Computed values

Compound & Symmetry & experimental value & Functional & Volume per atom [Å3/atom] \\
\hline
KSbO$_2$ & #40 & - & r2SCAN+rVV10 & 21.0 \\
HgBr$_2$ & #60 & HgBr2 (Cmc21): volume 32.73 Å³/atom (diffraction) & r2SCAN+rVV10 & 32.1 \\
AgPO$_3$ & #19 & AgPO3 (P21/c): volume 13.24 Å³/atom (293 K, diffraction) & r2SCAN+rVV10 & 12.8 \\
tetragonal SnP & - & - & r²SCAN & 22.4 \\
RbHIBr & #160 & - & r2SCAN+rVV10 & 44.3 \\
NbNBr$_2$ & #100 & - & r2SCAN+rVV10 & 25.5 \\
BaSbI & P4/nmm & - & r2SCAN+rVV10 & 37.0 \\
NpHS & P-6m2 & - & r²SCAN & 16.6 \\
RbBrF$_6$ & #148 & - & r²SCAN & 16.0 \\
ScGa2AsO6 & P-3 & - & r2SCAN+D4 & 11.9 \\
Th2CN & R-3m & - & GGA-PBE & 18.4 \\
ScHfRu$_2$ & #225 & - & r²SCAN & 16.5 \\